Simulation summary

| Compound | Symmetry | System | Method | Remark | Volume [Å3/atom] | observed |
|---|---|---|---|---|---|---|
| indium oxide | R3m | - | DFT (LDA) | - | 13 | In2O3 (R-3c): volume 12.61 Å³/atom (diffraction) |
| Rb2ZnO2 | I4/mmm | - | DFT-r2SCAN | - | 23 | Rb2ZnO2 (P21/c): volume 21.15 Å³/atom (diffraction) |
| rutile tin dioxide | P4_2/mnm | under biaxial strain of +1% in the (100) plane | SevenNet-l3i5 (machine-learned potential) | - | 13 | unstrained SnO2 (P42/mnm): volume 11.91 Å³/atom (diffraction) |
| Sn8PbSi | I-4 | - | DFT-r2SCAN | - | 34 | - |
| SrZn2O3 | Immm | - | rigid-ion Morse (force field) | - | 12 | - |
| Ni3Sn | P6_3/mmc | under biaxial strain of +1.6% in the (0001) plane | PET-OMAD-S (machine-learned potential) | - | 13 | unstrained Ni3Sn (P63/mmc): volume 12.89 Å³/atom (diffraction) |
| Hg5S2SeTe2 | C2/m | - | DFT-r2SCAN | - | 25 | - |
| WPd3 | I4/mmm | uniaxially strained by +2% along [110] | PET-OMAD-S (machine-learned potential) | - | 15 | - |
| WMoRuCu | Pmm2 | - | DFT-PBEsol | - | 14 | - |
| ordered AgSi0.5Sn0.5 | P4/mmm | - | DFT-PBEsol | - | 19 | - |
| NbWSe2Te2 | P-6m2 | - | r2SCAN+rVV10 | - | 24 | - |
| omega-Nb | P6/mmm | +3% uniaxial strain along [1-100] | DFT (LDA) | - | 18 | unstrained Nb (Im-3m): volume 18.07 Å³/atom (diffraction) |
| Zr2InN | R3m | - | DFT-PBEsol | - | 17 | - |
| GaSb2BAs4 | P3m1 | - | DFT-r2SCAN | - | 25 | - |
| Ca2PtNi3 | R-3m | - | DFT-HSE06 | - | 16 | - |
| TiRh2Ni | P4/mmm | - | DFT-PBEsol | - | 13 | - |
| K4Cu4SeS3 | Imm2 | - | DFT-r2SCAN | - | 22 | - |
| In3AlAs3Sb | Pmm2 | - | PET-MAD-S 1.6 (machine-learned potential) | - | 28 | - |
| Cs2SrCd2S4 | C2/m | - | DFT-PBEsol | - | 29 | - |
| wolframite nickel tungstate | - | under biaxial strain of +3% in the (100) plane | vdW-DF2 | not the ground state | 12 | unstrained NiWO4 (P2/c): volume 10.65 Å³/atom (diffraction) |
| TiTaWPt | F-43m | - | rSCAN | - | 16 | - |
| Mn2FeZn | P4/mmm | - | HISS | doubtful: it relaxed to a cell whose proportions differ from the given one's by over 8% | 15 | - |
| MgH4O2Cl2 | C2/m | - | OFR2 | - | 12 | volume 12.65 Å³/atom (298 K, diffraction) |
| CaLaNi2Si4 | Amm2 | under biaxial strain of +1% in the (100) plane | SevenNet-l3i5 (machine-learned potential) | - | 18 | - |
| scandium(III) telluride | R-3 | - | PET-OMAD-S (machine-learned potential) | - | 29 | Sc2Te3 (Fddd): volume 29.41 Å³/atom (298 K, diffraction) |
| Cs2ZnGeCl6 | Fm-3m | - | HISS | doubtful: the cell's symmetry or starting geometry may have kept it from a lower structure | 27 | - |
| ordered Mg0.5Hg0.5S | P-4m2 | - | DFT (LDA) | - | 23 | - |
| TaNiSi | F-43m | - | MACE-MPA-0 (machine-learned potential) | - | 15 | - |
| Mg5S4Te | I-4m2 | - | DFT (LDA) | - | 24 | - |
| zinc nitride | P6_3/mmc | - | DFT-r2SCAN | - | 12 | - |
| ordered SrBr0.25Cl1.75 | Pm | - | DFT-HSE06 | - | 32 | - |
| RbLiWO4 | I-4 | - | PET-OMAD-S (machine-learned potential) | - | 19 | - |